{"formula": "PtAu2Zn", "sg": "P4mm", "case": "Al substituting for Zn, 12.5% Al", "xc": "DFT-r2SCAN", "unit-cell edge length a [angstrom]": 2.884, "c-axis length [angstrom]": 7.659, "average of the 12 shortest interatomic distances from the doping site [angstrom]": 2.746, "volume change per atom [%]": 0.137}
{"formula": "Zn2Pd3Nb", "sg": "P4/mmm, tetragonal", "case": "Ti-for-Nb substitution, 1 out of 4", "xc": "DFT-r2SCAN", "unit-cell edge length a [angstrom]": 2.862, "c-axis length [angstrom]": 10.68, "average of the 12 shortest interatomic distances from the doping site [angstrom]": 2.829, "volume change per atom [%]": -0.476}
{"formula": "ZrSe2", "sg": "P4/nmm", "case": "As substituting for Se (8-fold site), 1 in 16", "xc": "DFT-r2SCAN", "unit-cell edge length a [angstrom]": 4.229, "c-axis length [angstrom]": 7.213, "average of the 8 shortest interatomic distances from the doping site [angstrom]": 2.850, "volume change per atom [%]": -1.470}
{"formula": "InCu2ScO4", "sg": "C2/m, monoclinic", "case": "Cd-for-Cu substitution (site 2 of 3), 1 out of 8", "xc": "DFT-r2SCAN", "unit-cell edge length a [angstrom]": 11.73, "b-axis lattice constant [angstrom]": 3.265, "c-axis length [angstrom]": 11.37, "average of the 2 shortest interatomic distances from the doping site [angstrom]": 2.137, "volume change per atom [%]": 1.659}
{"formula": "Ir2LaGeP", "sg": "Cmme, orthorhombic", "xc": "DFT-r2SCAN", "unit-cell edge length a [angstrom]": 5.903, "b-axis lattice constant [angstrom]": 5.908, "c-axis length [angstrom]": 10.12}
{"formula": "Mn2MgO8", "case": "nanosheet", "xc": "DFT-r2SCAN", "unit-cell edge length a [angstrom]": 5.513, "geometric thickness (center to center of the outermost atoms) [angstrom]": 6.570}
{"formula": "GaZnPdRh", "case": "thin film exposing the (110) face, thickness: approx. 8 Å", "xc": "DFT-PBEsol", "unit-cell edge length a [angstrom]": 4.248, "b-axis lattice constant [angstrom]": 6.007, "average distance from each atom to its closest neighbor [angstrom]": 2.548, "geometric thickness (center to center of the outermost atoms) [angstrom]": 6.709}
{"formula": "ordered ZnS0.625Te0.375", "sg": "P3m1, trigonal", "xc": "DFT-HSE06", "unit-cell edge length a [angstrom]": 8.062, "c-axis length [angstrom]": 26.39}
{"formula": "LuPo", "sg": "Fm-3m", "observed": "a = 6.159 Å (X-ray diffraction)", "xc": "DFT-r2SCAN", "unit-cell edge length a [angstrom]": 6.209, "crystallographic density D_x [g/cc]": 10.65, "average distance from each atom to its closest neighbor [angstrom]": 3.104, "smallest interatomic separation [angstrom]": 3.104}
{"formula": "PtIrZr2Si2", "sg": "Pmn21, orthorhombic", "xc": "DFT-r2SCAN", "unit-cell edge length a [angstrom]": 3.920, "b-axis lattice constant [angstrom]": 6.613, "c-axis length [angstrom]": 7.484, "crystallographic density D_x [g/cc]": 10.71, "average distance from each atom to its closest neighbor [angstrom]": 2.557, "smallest interatomic separation [angstrom]": 2.450}
{"formula": "Ta2Nb2Cr6CoNi", "sg": "P2/m", "xc": "DFT-PBEsol", "unit-cell edge length a [angstrom]": 4.923, "b-axis lattice constant [angstrom]": 4.709, "c-axis length [angstrom]": 6.818, "crystallographic density D_x [g/cc]": 10.29, "average distance from each atom to its closest neighbor [angstrom]": 2.507, "avg. distance from Co to its 6 NNs [angstrom]": 2.454}
{"formula": "VMo3S3Se5", "sg": "P3m1, trigonal", "case": "Al-for-Mo substitution (site 1 of 3), 1 out of 9", "xc": "r2SCAN+rVV10", "unit-cell edge length a [angstrom]": 3.286, "c-axis length [angstrom]": 25.41, "average of the 6 shortest interatomic distances from the doping site [angstrom]": 2.501, "volume change per atom [%]": 1.315}
{"formula": "CoW3B3", "sg": "Cmcm, orthorhombic", "case": "Mo-for-W substitution (15-fold site), 1 out of 18", "xc": "DFT-r2SCAN", "unit-cell edge length a [angstrom]": 3.167, "b-axis lattice constant [angstrom]": 8.410, "c-axis length [angstrom]": 10.73, "average of the 15 shortest interatomic distances from the doping site [angstrom]": 2.602, "volume change per atom [%]": -0.021}
{"formula": "Tl2SeBr6", "sg": "I4/m, tetragonal", "xc": "DFT-HSE06", "unit-cell edge length a [angstrom]": 7.403, "c-axis length [angstrom]": 10.85, "crystallographic density D_x [g/cc]": 5.403, "average distance from each atom to its closest neighbor [angstrom]": 2.777, "smallest interatomic separation [angstrom]": 2.565}
{"formula": "HfZr2Cr2N5", "sg": "C2/m", "xc": "DFT-PBEsol", "unit-cell edge length a [angstrom]": 9.739, "b-axis lattice constant [angstrom]": 4.450, "c-axis length [angstrom]": 6.861, "crystallographic density D_x [g/cc]": 8.390, "average distance from each atom to its closest neighbor [angstrom]": 2.121, "conventional unit cell angle β [°]": 134.6}
{"formula": "ordered Ge0.3125Si0.6875", "sg": "Cm, monoclinic", "xc": "DFT-r2SCAN", "unit-cell edge length a [angstrom]": 25.52, "b-axis lattice constant [angstrom]": 3.897, "c-axis length [angstrom]": 6.739}
{"formula": "V2TiN", "sg": "P4/nmm, tetragonal", "xc": "DFT-r2SCAN", "unit-cell edge length a [angstrom]": 3.026, "c-axis length [angstrom]": 10.20, "crystallographic density D_x [g/cc]": 5.825, "average distance from each atom to its closest neighbor [angstrom]": 2.120, "avg. distance from Ti to its 5 NNs [angstrom]": 2.124}
{"formula": "ordered In0.25Al0.75P0.25As0.75", "sg": "Pm, monoclinic", "case": "Se-for-P substitution (site 2 of 2), 1 out of 4", "xc": "DFT-r2SCAN", "unit-cell edge length a [angstrom]": 8.131, "b-axis lattice constant [angstrom]": 4.060, "c-axis length [angstrom]": 11.51, "average of the 4 shortest interatomic distances from the doping site [angstrom]": 2.635, "volume change per atom [%]": 0.884}
{"formula": "double perovskite NaCs2SbCl6", "sg": "Fm-3m, cubic", "observed": "a = 10.77 Å (cubic, powder X-ray diffraction)", "xc": "DFT-r2SCAN", "unit-cell edge length a [angstrom]": 10.78}
{"formula": "OsKOBr4", "case": "Sr-for-K substitution in a sheet, 1 out of 4", "xc": "DFT-r2SCAN", "unit-cell edge length a [angstrom]": 3.696, "b-axis lattice constant [angstrom]": 7.607, "geometric thickness (center to center of the outermost atoms) [angstrom]": 3.615, "average of the 16 shortest interatomic distances from the doping site [angstrom]": 3.598, "ΔA_atom/A_atom [%]": -2.133}
{"formula": "α-Cu3V2O8", "sg": "P-1", "case": "Cr substituting for Cu (4-fold site), 1 in 6", "xc": "DFT-r2SCAN", "unit-cell edge length a [angstrom]": 5.122, "b-axis lattice constant [angstrom]": 5.450, "c-axis length [angstrom]": 6.485, "average of the 4 shortest interatomic distances from the doping site [angstrom]": 1.977, "volume change per atom [%]": 0.998}
{"formula": "CuUC2", "sg": "P4/nmm, tetragonal", "xc": "DFT-PBEsol", "unit-cell edge length a [angstrom]": 3.468, "c-axis length [angstrom]": 7.403, "crystallographic density D_x [g/cc]": 12.15, "average distance from each atom to its closest neighbor [angstrom]": 1.831, "smallest interatomic separation [angstrom]": 1.449}
{"formula": "AsS2", "sg": "P21", "case": "V substituting for As (site 3 of 4), 1 in 8", "xc": "r2SCAN+rVV10", "unit-cell edge length a [angstrom]": 7.074, "b-axis lattice constant [angstrom]": 10.16, "c-axis length [angstrom]": 7.594, "average of the 3 shortest interatomic distances from the doping site [angstrom]": 2.380, "volume change per atom [%]": -3.925}
{"formula": "ordered PtS0.25Se1.25Te0.5", "sg": "P3m1, trigonal", "xc": "r2SCAN+rVV10", "unit-cell edge length a [angstrom]": 3.801, "c-axis length [angstrom]": 20.52}